DFT results

* stannite Cu2CdGeSe4 (No. 121): r2SCAN volume 23 Å³/atom
* CH3SiNO (No. 62): HSE06+D3(BJ) volume 13 Å³/atom
* Ir2SnPb7 (Cm): PBEsol volume 26 Å³/atom
* Pt2In3 (No. 164): LDA volume 19 Å³/atom
* Zr2Ta3Cr (No. 166), uniaxial [1-100] strain of +2.4%: rMS-RPBEl volume 19 Å³/atom
* Ni3Cu5 (No. 99), uniaxial [110] strain of +2%: PET-OMat-S (machine-learned potential) volume 11 Å³/atom
* A15 Nb3Ir: HSE06 volume 17 Å³/atom; vs measured: volume 16.89 Å³/atom (diffraction)
* Ti2NbVO8 (P2/m), +1.5% biaxial strain in the (001) plane: r2SCAN volume 11 Å³/atom
* HfRh5 (Cmmm): PBEsol volume 14 Å³/atom
* RuAl2 (No. 62): PET-OMat-S (machine-learned potential) volume 14 Å³/atom
* C4H6N2O4 (No. 2), under 1 GPa: r2SCAN+D3(BJ) volume 8 Å³/atom; vs measured: C4H6N2O4 (P-1) at ambient pressure: volume 9.08 Å³/atom (150 K, diffraction)
* Fe3Al4 (No. 12): PBEsol volume 13 Å³/atom
* Sn5Si10C (P3m1): PBEsol volume 23 Å³/atom
* Pb3CdSe4 (R-3m): PBEsol volume 27 Å³/atom
* Rh3Al3Si (No. 166): PET-OMat-S (machine-learned potential) volume 15 Å³/atom
* RbInS2 (No. 166): r2SCAN volume 25 Å³/atom; vs measured: RbInS2 (C2/c): volume 29.33 Å³/atom (diffraction)
* In8As7Sb (R3): LDA volume 26 Å³/atom
* Cu9In2Ge (P4/mmm): PBEsol volume 13 Å³/atom
* Cu4PbSiS4Se2 (No. 8), -1.2% biaxial strain parallel to (001): r2SCAN volume 20 Å³/atom
* SrCa2Cu9 (R-3m), -3% biaxial strain in the (0001) plane: r2SCAN volume 16 Å³/atom
* CoNi2Si4 (No. 166): MACE-MPA-0 (machine-learned potential) volume 13 Å³/atom
* HgGaBr4 (No. 2), +1.5% biaxial strain parallel to (001): HSE06+D3 volume 35 Å³/atom
* CaScAu2Ge2 (No. 164): MACE-MPA-0 (machine-learned potential) volume 20 Å³/atom
* Ga5N2As3 (No. 160): PBEsol volume 18 Å³/atom
* Ce2Co2TiGeH2 (P4mm): PBEsol volume 14 Å³/atom
* CoPt4Cu3 (No. 156): PET-OMat-S (machine-learned potential) volume 14 Å³/atom
* TaVGe (No. 74): r2SCAN+SOC volume 15 Å³/atom
* Ta8Nb3 (No. 12), under 1.5 GPa: r2SCAN volume 18 Å³/atom
* Y3ScO6 (No. 148): PBEsol volume 14 Å³/atom
* Ti5Nb (No. 38), uniaxial [001] strain of -3%: SevenNet-0 (machine-learned potential) (remark: doubtful) volume 17 Å³/atom
* Cd2ZnS2Se (I4mm): OFR2 volume 20 Å³/atom
* Mg2ZnAs2 (No. 72): PBEsol volume 20 Å³/atom